Within AM05, YScSi2O7 (C2, no. 5) (in the unit cell of YLuSi2O7) is found to have a calculated smallest direct gap of 4.740 eV. W4SSe7 (P3m1) (+1.2% uniaxial strain along [1-100]) was studied in HSE06@PBE, where its calculated smallest direct gap equals 1.507 eV. ZnTe (P63mc) was studied in HSE06@PBE, where its calculated smallest direct gap equals 2.213 eV. As measured, ZnTe (F-43m) has a band gap of 2.26 eV. Within mBJ, beta-Y2Si2O7 (C2/m) (+0.8% uniaxial strain along [001]) is found to have a calculated smallest direct gap of 6.837 eV. ordered Ga0.5Al0.5N (P3m1, no. 156) (ε_biax = -0.5% in the (0001) plane) was studied in GW (G₀W₀@PBE), where its calculated smallest direct gap equals 4.156 eV. Within PBE+D3(BJ), B1 zinc oxide is found to have a calculated smallest direct gap of 2.116 eV. In experiments on ZnO (hexagonal, P63mc), the band gap is 3.3 eV. LiF (F-43m) was studied in DFT (LDA), where its calculated smallest direct gap equals 7.995 eV. Experiment gives LiF (NaCl structure, Fm-3m) a band gap of 13.6 eV. cubic lead titanate (relaxed from Pm-3m) was studied in DFT (r2SCAN), where its calculated smallest direct gap equals 1.965 eV. Within TPSS, thortveitite-type indium germanate (under uniaxial strain of -1% in the [010] direction) is found to have a calculated smallest direct gap of 2.260 eV. Measurements on unstrained In2Ge2O7 (C2/m) find a band gap of 4.43 eV. A 2D slab of GeBi2Te4 (biaxial strain ε∥ = +0.8%) was studied in DFT-PBEsol, where its calculated smallest direct gap equals 0.595 eV. BaSrZr2O6 (Pmm2) (-1.5% uniaxial strain along [001]) was studied in DFT (r2SCAN), where its calculated smallest direct gap equals 4.051 eV. Within hybrid DFT (HSE06), a 2D slab of HgGeTe2 (biaxial strain ε∥ = +2.4%) is found to have a calculated smallest direct gap of 0.733 eV. Within MS2, ordered Sn0.25Si0.75C (P-43m, no. 215) (under uniaxial strain of +1% in the [111] direction, other dimensions fixed) is found to have a calculated smallest direct gap of 1.943 eV. ordered In0.5Al0.5P0.5As0.5 (P3m1, no. 156) (ε_biax = +1% in the (0001) plane) was studied in GW (G₀W₀@PBE), where its calculated smallest direct gap equals 1.876 eV. Within MS2, ordered Ga0.5Al0.5As (P3m1, no. 156) (at 0.5 gigapascals) is found to have a calculated smallest direct gap of 1.281 eV. ordered In0.5Ga0.5Se (P-6m2, no. 187) was studied in DFT (LDA), where its calculated smallest direct gap equals 0.277 eV.